| Compound | Symmetry | Case | Theory | Remark | Result | experiment |
|---|---|---|---|---|---|---|
| HfWO4 | P4/mmm | - | BLYP | - | calculated band gap E_g 0.00 eV | - |
| Hf3WO8 | C222 | - | DFT-r2SCAN | doubtful: a missing or small moment may come from starting with too little spin, or none | calculated band gap E_g 0.00 eV | - |
| cubic BAs | - | - | GW (G0W0 from PBEsol) | - | calculated minimum vertical band gap 4.080 eV | smallest direct gap 4.12 eV (zinc blende, 300 K, spectroscopic ellipsometry) |
| InB2N2P | P3m1 | - | r²SCAN+D3(BJ) | - | mean atomic volume 10.1 Å³/atom | - |
| AuO2 | Fm-3m | - | DFT-r2SCAN | doubtful: it includes the strain energy of another functional's geometry | heat of formation 0.49 eV atom⁻¹ | - |
| ordered Hf0.5Ti0.5O2 | P2/c | - | DFT-PBE | - | minimum first-shell coordination distance d_min of Ti 1.899 Å; longest Ti bond length in the first coordination shell 2.096 Å | - |
| CaV2O6 | C2/m | - | DFT-PBE | - | heat of formation -2.64 eV atom⁻¹ | formation enthalpy -2329 kJ/mol (298 K, Kubaschewski's thermochemical tables) |
| NaCuSe | P4/nmm | - | DFT (LDA) | - | stiffness matrix element C44 22.94 GPa; ν_H 0.297; polycrystalline longitudinal elastic wave velocity v_l 4.026 km s⁻¹; aggregate shear-wave velocity V_S 2.162 km s⁻¹; elastic Debye temperature θ_D 276.4 K | - |
| ordered Mg0.4Zn0.6O | Imm2 | +3.6% biaxial strain in the (010) plane | MACE-MPA-0 (machine-learned potential) | - | mean atomic volume 12.9 Å³/atom | - |
| ZrMoN2 | P-3m1 | - | DFT-PBE | doubtful | density of states within about 0.2 eV of the Fermi energy 0.324 states/eV per atom | - |
| Hf2Nb2Si3Ge | Pm | - | DFT-PBE | doubtful: it includes the strain energy of another functional's geometry | heat of formation -0.60 eV atom⁻¹ | - |
| AuCu3-type ThSn3 | Pm-3m | -3% biaxial strain in the (001) plane | DFT-r2SCAN | without LO-TO splitting | ω_max(Γ) 145 cm⁻¹ | - |